{"compound": "Cu2GaAlS4", "space_group": "I-4", "method": "r²SCAN", "total magnetic moment per atom [μ_B/atom]": 0.00}
{"compound": "Mo3 O6 V1", "space_group": "R32", "method": "r²SCAN+U", "E_f [eV atom⁻¹]": -2.06}
{"compound": "Cu4 Se4 Ti1", "space_group": "R3m", "method": "GGA-PBE", "calculated band-gap energy [eV]": 0.00, "experiment": "Cu4 Se4 Ti1 (cubic, sulvanite-related 2x2x2 superstructure, F-43c): band gap 1.15 eV (film, spectroscopic ellipsometry)"}
{"compound": "F11 Ho3 Li2", "space_group": "P1", "method": "HSE", "remark": "4f levels left out", "calculated smallest direct gap [eV]": 9.34}
{"compound": "monoclinic TaTe2", "space_group": "C2/m", "method": "r²SCAN+rVV10", "E_f [eV atom⁻¹]": -0.43}
{"compound": "Be1 C1 N2", "space_group": "R3m", "method": "HSE", "calculated smallest direct gap [eV]": 6.16}
{"compound": "Ac3 Fe4 La1 O12", "space_group": "P42/nmc", "method": "r²SCAN linear response", "width of the magnon spectrum calculated by linear response [meV]": 108, "linear-response Curie–Weiss temperature ΘCW [K]": -860, "spin-wave velocity (linear response) [km s⁻¹]": 39.5}
{"compound": "Ba3 C3 Co1 N3", "space_group": "P63/m", "method": "r²SCAN", "density [g/cm3]": 4.43, "decomposition energy ΔEd (compound minus competing phases) [meV atom⁻¹]": -145, "atomization energy per atom [eV atom⁻¹]": 5.54}
{"compound": "LuSc2Hf6", "space_group": "P63/mmc", "method": "r²SCAN", "E_f [eV atom⁻¹]": 0.02}
{"compound": "Cu2 Ir1 O3", "space_group": "C2/m", "method": "r²SCAN", "maximum magnetic moment on an individual atom [μ_B]": 0.74, "μ_0M_s [T]": 0.16, "modulus of the electron spin polarization P(EF) [%]": 87}
{"compound": "Cu1 Nb1 O3", "space_group": "C2/m", "system": "compare: unasked", "method": "GGA-PBE", "equilibrium volume V0 (GGA-PBE) [A^3/atom]": 14.49, "formation energy (DFT-PBE) [eV atom⁻¹]": -1.963, "experiment": "volume 13.54 Å³/atom (diffraction)"}
{"compound": "P2 Pd1 Rb2", "space_group": "Cmcm", "method": "HSE", "calculated smallest direct gap [eV]": 2.09}